Within an estimate of Ce³⁺'s light (PBEsol ΔSCF and a learned potential's force constants), tetragonal SrCaSi2N4 [I-4, no. 82] is found to have an estimated Stokes shift for trivalent cerium of 0.15 eV and an estimated PL linewidth of each Ce(III) doublet component at T = 300 K of 156 meV.